Crystal  Symmetry  Case  Method  Remark  Result  observed
monoclinic Al3InP2Sb2  Cm  -  PBEsol  -  conduction-band effective mass 0.25 m_e  -
rhombohedral CdCl2 (cadmium chloride)  R-3m  -  PBE+D3(BJ)  -  cell volume per atom 25 Å³ per atom  volume = 24.94 Å³/atom (diffraction)
hexagonal TiMoS2Se2  P-6m2  substitutional Sc impurity at the Ti site, sublattice concentration 1/4  LDA  -  near-Fermi-level density of states (DOS, window half-width ≈ 0.4 eV) 0.235 states/eV per atom  -
PdPtGe  Pm  -  PBEsol  -  calculated band gap 0.0 eV  -
orthorhombic SiGe  Imm2  substitutional Sn impurity at the Ge site, sublattice concentration 1/16  AM05  doubtful: it includes the strain energy of another functional's geometry  ΔE_sub 0.3 eV  -
Zr8S12Te3Se  -  sheet  HSE06  -  ionization potential (IP) 5.5 eV  -
Nb6AlGa  Pm-3  neutral Al-on-Ga antisite, 32-atom cell, from the pure elements  PBEsol  -  ΔEf 0.1 eV  -
tetragonal LaRhGe3  I4mm  -  PBEsol  -  cell volume per atom 19 Å³ per atom  -